DFT (LDA) run on Sc2O2S (Immm) finished: hole mass (harmonic mean over directions) = 1.549 m_e
LAK run on tetragonal HfZrGe₂As₂ (P4mm) finished: formation energy = -0.61 eV per atom
r²SCAN-L run on SrCaPb2TeSe2S (Pm) finished: electron effective mass = 0.26 electron masses
DFT-r2SCAN run on hexagonal ScPt₂Zn₃ (P6/mmm), (0001) plane strained biaxially by +1%, remaining dimensions unchanged finished: lowest optical phonon at the zone centre (negative if imaginary) = 50.68 cm⁻¹
optB88-vdW run on SrCu3Si2 (P6/mmm) finished: density of states within about 0.2 eV of the Fermi level = 0.412 states/eV per atom
PBEsol+D3(BJ) run on cinnabar-type HgSe (P3221), +3% biaxial strain in the (11-20) plane, other dimensions held finished: energy relative to the unstrained cell = 12.23 meV/atom, mean in-plane stress, positive in tension = 2.740 GPa
DFT-PBEsol run on Hf3TiSe8 (C2/m) finished: shear modulus (Hill average) = 40.99 GPa, Young's modulus (Hill average) = 100.3 GPa, Poisson's ratio (Hill average) = 0.223, longitudinal speed of sound in a polycrystal = 3.998 km/s, transverse speed of sound in a polycrystal = 2.387 km/s, elastic Debye temperature = 275.1 K
optB88-vdW run on rhombohedral MgGeTe₂ (R-3m) finished: volume = 28.0 Å³ per atom
MS-PBEl run on alpha-titanium (P6₃/mmc), +2% strain applied along the [0001] axis finished: calculated band gap = 0.00 eV; vs measured: unstrained Ti (P63/mmc): band gap 0 eV (a metal, no gap)
HSE06+D3 run on Li2SnBr6 (R-3), at 4 GPa finished: lowest optical phonon at the zone centre (negative if imaginary) = 82.55 cm⁻¹
DFT-r2SCAN run on corundum-type vanadium sesquioxide (R-3c), +2.4% strain applied along the [0001] axis finished: lattice constant a = 4.931 Å, lattice constant c = 14.35 Å, density = 4.943 g/cm³, mean distance to the nearest neighbour = 1.974 Å, shortest distance from O to its first shell of neighbours = 1.974 Å, longest distance from O to its first shell of neighbours = 2.070 Å; vs measured: unstrained V2O3 (R-3c): density 4.87 g/cm³ (293 K); unstrained V2O3 (karelianite, R-3c): a = 4.99, c = 13.98 Å
r²SCANh run on orthorhombic InGa₃As₄ (Pmm2) finished: calculated smallest direct gap = 1.097 eV; vs measured: In0.25Ga0.75As (alloy, F-43m): band gap 1.18 eV (film, strained on GaAs, optical measurement)
DFT-r2SCAN run on tetragonal Pd₂AuCu₃ (P4/mmm) finished: lowest optical phonon at the zone centre (negative if imaginary) = 87.00 cm⁻¹
PET-OMAD-S (machine-learned potential) run on orthorhombic Zr₂CuB₂ (Cmmm) finished: shear modulus (Hill average) = 88.22 GPa, Young's modulus (Hill average) = 221.8 GPa, Poisson's ratio (Hill average) = 0.257, longitudinal speed of sound in a polycrystal = 6.256 km/s, transverse speed of sound in a polycrystal = 3.577 km/s, elastic Debye temperature = 504.7 K
PET-OMAD-S (machine-learned potential) run on cubic ScPdSn (F-43m) finished: bulk modulus = 99 GPa
PET-OMat-S (machine-learned potential) run on tetragonal Mn₂FeZn (P4/mmm) (remark: doubtful: it relaxed to a cell whose proportions differ from the given one's by over 8%) finished: lowest optical phonon at the zone centre (negative if imaginary) = 145.2 cm⁻¹
r²SCAN+SOC run on Ta4W2Mo3 (P-3m1) finished: formation energy = -0.15 eV per atom
PET-MAD-S 1.6 (machine-learned potential) run on hexagonal FrScSe₂ (P6₃/mmc) finished: lowest optical phonon at the zone centre (negative if imaginary) = 30.71 cm⁻¹
DFT (LDA) run on orthorhombic Sc₃CuGa₂AlGe₂ (Amm2) finished: density of states within about 0.2 eV of the Fermi level = 0.472 states/eV per atom
DFT-HSE06 run on rhombohedral RbTlPb₂Cl₆ (R3), with the lattice vectors of KTlPb₂Cl₆ (remark: without LO-TO splitting) finished: highest zone-center phonon = 239 cm⁻¹
DFT (LDA) run on hafnium indium carbide MAX phase (P6₃/mmc), pressure: 8 GPa finished: density of states within about 0.2 eV of the Fermi level = 0.240 states/eV per atom
SevenNet-l3i5 (machine-learned potential) run on rhombohedral YNiAuZn (R3m) (remark: without LO-TO splitting) finished: highest zone-center phonon = 198 cm⁻¹
DFT-r2SCAN run on tetragonal CdPbAs₂ (I-42d), with the lattice vectors of CdSnAs₂ finished: calculated band gap = 0.00 eV
OFR2 run on tetragonal MgLa₂Y (P4mm) finished: formation energy = -0.04 eV per atom
DFT-PBEsol run on trigonal LaAgCdSb₂ (P3m1), pressure: 4 GPa finished: volume = 25.9 Å³ per atom
DFT-PBEsol run on cristobalite-type PNO (I2₁2₁2₁), -1.6% strain applied along the [100] axis finished: static dielectric constant = 6.4
SevenNet-0 (machine-learned potential) run on tetragonal SrCu₂SiS₄ (I-42m), ε_biax = +2.4% in the (001) plane finished: energy relative to the unstrained cell = 4.873 meV/atom, mean in-plane stress, positive in tension = 1.714 GPa
DFT-r2SCAN run on tetragonal K₂CaTa₂O₇ (I4/mmm) finished: electron effective mass = 0.46 electron masses
DFT-r2SCAN run on tetragonal HfTaNbC₃ (P4mm) finished: density = 11.67 g/cm³, mean distance to the nearest neighbour = 2.237 Å, lattice constant a = 3.200 Å, lattice constant c = 13.57 Å, mean distance from the Hf site to its 6 nearest neighbours = 2.281 Å
optB88-vdW run on NiAgGaAl (F-43m), on the lattice of NiCuGaAl finished: magnetic moment = 0.00 μB per atom
TPSS run on cubic CaMgGe (F-43m) (remark: doubtful) finished: hole mass (harmonic mean over directions) = 1.056 m_e
DFT-PBEsol run on tetragonal CaYSn₂ (P4/mmm) finished: volume = 26.2 Å³ per atom